HSE06 hybrid DFT run on tialite (Al2TiO5) finished: lattice constant a = 3.586 Å, lattice constant b = 9.334 Å, lattice constant c = 9.655 Å [experiment: a = 3.6 Å (pseudobrookite, Cmcm setting, single-crystal X-ray diffraction, on the paper's own axes)]